Calculations on Ca2ZrPbO6 (space group R3) with DFT (PBEsol) yield a C44 of 63.05 GPa, an isotropic Poisson ratio (VRH) of 0.303, an isotropic aggregate V_P of 6.130 km s⁻¹, a polycrystalline shear wave velocity of 3.259 km s⁻¹ and a Θ_D (elastic) of 454.7 K.
Calculations on YAlSi (space group Cmcm) with r2SCAN meta-GGA yield a ρ of 3.625 g/cm^3, a mean nearest-neighbour distance of 2.572 Å, a lattice parameter a of 4.183 Å, a b of 11.08 Å, a length of lattice vector c of 5.694 Å and an average distance from the Si site to its 2 nearest neighbors of 2.430 Å. As measured, it has a = 3.995, b = 10.298, c = 5.708 Å (diffraction, on the paper's own axes).
Calculations on InGa5As6 (space group P31m) (ε_[11-20] = -3%, uniaxial) with HSE06 hybrid DFT yield a lowest zone-center optical phonon frequency (negative if imaginary) of 56.02 cm-1.
Calculations on thortveitite-type Co2As2O7 with DFT (PBEsol) (remark: doubtful: it relaxed to a cell whose proportions differ from the given one's by over 8%) yield a bulk modulus of 140 GPa.
With WC, we obtain for Hg7Cu (space group Fmmm) (remark: doubtful: it relaxed to a cell whose proportions differ from the given one's by over 8%; without LO-TO splitting) a maximum zone-center phonon frequency (no LO-TO splitting) of 168 cm-1.
Calculations on MgZrAuZn (space group F-43m) with MS-PBEl yield a N(E) within ~0.2 eV of E_F of 0.396 states/eV per atom and a mean Fermi speed of 5.875 10⁵ m/s.
Calculations on Na2RuBr6 (space group Fm-3m) with DFT (PBEsol) yield a N(E) within ~0.2 eV of E_F of 0.498 states/eV per atom, a degree of spin polarisation around E_F of -94.82 % and a maximum spin magnetic moment on a single atom of 1.297 μB.
Calculations on K2YBiS4 (space group P2/m) with r2SCAN meta-GGA yield a theoretical VBM–CBM gap of 2.49 eV.